Heusler Ru2HfSn [Fm-3m] by rev-vdW-DF2 -> unit-cell edge length a 6.407 angstrom
BaSm<sub>2</sub>Ti<sub>4</sub>O<sub>12</sub> [Pm] by r2SCAN+D4 -> volume 12 Å3/atom
B2 CsBr by PBEsol -> unit-cell edge length a 4.242 angstrom [experiment: a = 4.296 Å (CsCl type)]
Ruddlesden-Popper Sr2TiO4 [I4/mmm] by LDA -> volume 13 Å3/atom [experiment: volume 13.58 Å³/atom (diffraction)]